First-principles data

[PBE+D3(BJ)] HfMo2ReS8 in P3m1: average volume per atom = 18.2 Å3/atom
[LDA] Pt2ZnSe3 in P-3m1: average volume per atom = 18.7 Å3/atom
[PET-OMat-S (machine-learned potential)] TaSiCSn in Pmm2: average volume per atom = 17.1 Å3/atom
[GFN1-xTB (tight binding)] PdCo2NiSi8 in C2/m: average volume per atom = 14.7 Å3/atom
[r2SCAN] Cs4Ge3S3 in Fmm2, at 1 GPa: average volume per atom = 35.0 Å3/atom
[PET-OMAD-S (machine-learned potential)] GeO2 in P6222, 6 GPa: average volume per atom = 15.4 Å3/atom; vs expt.: GeO2 (P42/mnm) at ambient pressure: volume = 9.21 Å³/atom (diffraction)
[SevenNet-0 (machine-learned potential)] EuTiO3 in Pm-3m, -1.2% biaxial strain in the (110) plane: average volume per atom = 12.0 Å3/atom; vs expt.: unstrained EuTiO3 (Pm-3m): volume = 11.91 Å³/atom (diffraction)
[PET-OMat-S (machine-learned potential)] ordered VSi0.5Ge0.5 in Pmmm: average volume per atom = 13.7 Å3/atom